Computed values

PET-OMat-S (machine-learned potential) gives rocksalt table salt (+0.8% uniaxial strain along [110]) a cell volume per atom of 23.2 Å³/atom. As measured, unstrained NaCl (Fm-3m) has a volume of 22.43 Å³/atom (298 K, diffraction).
WC gives 2H-silver gallate in P6_3/mmc (remark: doubtful) a harmonic mean of the directional hole effective masses of 1.493 m_0.
r2SCAN meta-GGA gives TaMo2 in I4/mmm a formation energy from the elements of -0.18 eV/atom.
PBE+D3(BJ) gives 3R-calcium disilicide (+2.4% uniaxial strain along [11-20]) an electronic density of states near the Fermi level (within about 0.2 eV) of 0.233 states/eV per atom, a Fermi velocity averaged over the Fermi surface of 4.177 10⁵ m/s, an isotropically averaged Drude plasma energy of 2.407 eV, a (ρλ)_avg over directions of 41.95 10⁻¹⁶ Ω m², a ΔE vs. the undeformed cell of 4.217 meV atom⁻¹ and a longitudinal stress in uniaxial tension (+) or compression (−) of 2.623 GPa.
PET-OMAD-S+D3(BJ) (machine-learned potential) gives tetragonal CsAuI3 perovskite in I4/mmm a cell volume per atom of 36.5 Å³/atom. When it is measured, the volume is 41.49 Å³/atom (297 K, diffraction).
optB88-vdW gives cesium hexaiodostannate(IV) double perovskite a polycrystalline longitudinal elastic wave velocity vl of 2.163 km/s, a polycrystalline shear wave velocity of 1.150 km/s and an elastic-constant Debye temperature TD of 107.2 K.
LAK gives cubic barium difluoride in Fm-3m (at 5 GPa) (remark: doubtful) a harmonic mean of the directional hole effective masses of 3.364 m_0.
mBJ gives AlBNP in P3m1 (-0.5% uniaxial strain along [1-100]) a calculated energy gap of 2.27 eV.